First-principles data

band alignment in G0W0 (on r2SCAN's bands) predicts that a (100)-oriented surface of tetragonal Ag2ZnSiO4 [I-4] has a G0W0 ionization potential of the most stable surface of 7.92 eV and a depth of the G0W0 quasiparticle conduction band edge below the vacuum level of 5.53 eV.
r²SCAN gives antifluorite Na2S [Fm-3m] an atomic volume of 23.0 Å³/atom. Experimentally, it has a volume of 23.39 Å³/atom (diffraction).
r²SCAN predicts that cubic CaGdPt2 [Fm-3m] has a mass density of 11.54 g/cm3, an energy relative to competing phases of 42 meV per atom, an E_coh per atom of 5.46 eV per atom and a DOS(E_F) of 0.42 per eV per atom.
r2SCAN+rVV10 gives a (001)-oriented surface of triclinic Sb2Te5O16F8 [P1] an electron affinity (semilocal DFT) of 7.49 eV and a semilocal ionisation potential IP = E_vac − E_V of 9.95 eV.
GGA-PBE predicts that the (110) surface of La3InB [Pm-3m] has a specific surface energy of 0.77 J/m^2.
spin-polarised PBEsol gives the +2%-strained Cu/Co1/Ni3/Co1/Rh1/Zn1 multilayer a workfunction of 4.60 eV.
r²SCAN gives monoclinic NpAsSe [P21/m] a mass density of 9.15 g/cm3, an energy relative to competing phases of -92 meV per atom, an E_coh per atom of 4.76 eV per atom and a DOS(E_F) of 0.06 per eV per atom.
r²SCAN gives monoclinic LaAc2O3Br3 [C2/m] an atomic volume of 23.0 Å³/atom.
GGA-PBE predicts that orthorhombic BaGa [Cmcm] has a formation enthalpy of -0.37 eV per atom.
r²SCAN gives hexagonal EuNiSb [P63/mmc] a highest magnetic moment on any atom of 6.76 μB, a saturation magnetization of 1.08 T, an absolute DOS spin polarization at E_F of 79 % and a lowest energy among non-FM spin configurations, referenced to FM of 5 meV per magnetic atom.
band alignment in G0W0 (on r2SCAN's bands) predicts that a (01-12)-oriented surface of rhombohedral PbZnF6 [R-3] has an ionization energy (G0W0) of 12.41 eV and a one-shot GW electron affinity at the most stable facet of 7.25 eV.
r²SCAN predicts that rhombohedral Sc6TeO12 [R-3] has an atomic volume of 11.4 Å³/atom.
r²SCAN predicts that tetragonal LaNi2Bi2 [P4/nmm] has a formation enthalpy of -0.43 eV per atom.
Our DFT code (r2SCAN) gives 4H-SiC, doped with 10^17.9 cm⁻³ Al, grown at 2200 °C with anion share 1 a log₁₀(p/cm⁻³) of 17.38, a log₁₀ of the concentration of compensating charges in cm⁻³ of 13.74, a decimal logarithm of the solubility in atoms per cubic centimetre of 20.65 and a dopant chemical potential relative to saturation of -2.04 eV.
r²SCAN predicts that tetragonal PrNi2P2 [I4/mmm] has a formation enthalpy of -1.04 eV per atom.
band alignment in G0W0 (on r2SCAN's bands) gives a (010)-oriented surface of orthorhombic BaHg2ZnS4 [I222] an ionization energy (G0W0) of 7.49 eV and a one-shot GW electron affinity at the most stable facet of 5.14 eV.
r2SCAN+rVV10 gives orthorhombic BaLuInTe4 [Pnma] an atomic volume of 33.4 Å³/atom.
r2SCAN+rVV10 gives tetragonal Cs2HgF4 [I4/mmm] an atomic volume of 21.8 Å³/atom.
r2SCAN with independent particles and G0W0's gap, at long wavelengths predicts that trigonal C11H9O10 [P-3] (gap: G0W0, wavelength: 589, thickness: 500) has a zero-frequency IPA refractive index n(0) of 1.44 and a Δn(ω→0) in the IPA of 0.050.
r²SCAN predicts that hexagonal BaGeSi3O9 [P63] has a calculated electronic band gap of 5.22 eV.
DD-RSH-CAM predicts that ScAlO3 perovskite has an offset of the lowest direct gap above the band gap calculated with DD-RSH-CAM of 0.18 eV.
r2SCAN+rVV10 gives rock-salt ScSb [Fm-3m] an atomic volume of 25.1 Å³/atom. In the lab, it shows a volume of 25.05 Å³/atom (diffraction).
r²SCAN gives Li3AgO2 [Ibam] a mass density of 4.26 g/cm3, an energy relative to competing phases of 86 meV per atom and an E_coh per atom of 3.68 eV per atom.
the study of doping limits (r2SCAN+rVV10, against HSE06's band edges) predicts that Ga4AlAs5 [I-4] has an n-type doping limit below the conduction band minimum of -0.05 eV and a p-type doping limit relative to the valence band maximum of -0.65 eV.
r²SCAN predicts that Co2Ga3 [P-3m1] has a formation enthalpy of -0.16 eV per atom.
VASP (mBJ) predicts that hexagonal (2H) AlGaN2 of thickness 2.6 µm and dopant concentration 1·10¹⁶ cm⁻³ has a breakdown voltage V_B of 1380 V, an E_crit of 5.54 MV/cm, a log₁₀ tunnelling current density at breakdown of -6.55 A/cm² and an electric field at α_n = 10⁴ cm⁻¹ of 5.65 MV/cm.
HSE gives SrCa2Si2O7 [I4/mmm] a calculated E_g (direct) of 6.73 eV.
r²SCAN predicts that tetragonal UNiC2 [P4/nmm] has an atomic volume of 11.2 Å³/atom.
HSE predicts that monoclinic IrF3 [C2/m] has a calculated E_g (direct) of 3.96 eV.
VASP (PBEsol with hybrid band edges) gives GaAs, doped with 10^18.8 cm⁻³ Be, grown at 800 °C with anion share 1 a log₁₀(p/cm⁻³) of 18.74 and a dopant chemical potential relative to saturation of -0.434 eV.
the study of adsorption in HSE06+D4 (starting from r2SCAN's structures) gives a (01-12)-oriented surface of 3R-LaCuO2 an energy of adsorption of CO from the D4-corrected HSE06 hybrid functional of -0.38 eV.
r²SCAN predicts that tetragonal NpNCl [P4/nmm] has a formation enthalpy of -2.02 eV per atom.